[PBEsol] tetragonal ZnAl2Se4 (zinc aluminum selenide) in I-42m: average volume per atom = 23 Å3/atom [experiment: ZnAl2Se4 (I-4): volume = 23.58 Å³/atom (diffraction)]
[r2SCAN] Nb3W2 in I4/mmm (remark: without LO-TO splitting): highest phonon wavenumber at q = 0 (without LO–TO splitting) = 247 1/cm